Computed values

Heusler MnCo$_2$Si (Fm$\bar{3}$m, no. 225)
functional: PBEsol
lattice constant a: 5.577 Å
density: 7.694 g/cm³
mean distance to the nearest neighbour: 2.415 Å
experiment: a = 5.62 Å (diffraction)

YIn$_2$AlN$_4$ (I4/mmm, no. 139), at 2 GPa
functional: MACE-MPA-0+D3(BJ) (machine-learned potential)
remark: without LO-TO splitting
highest zone-center phonon frequency: 535 cm-1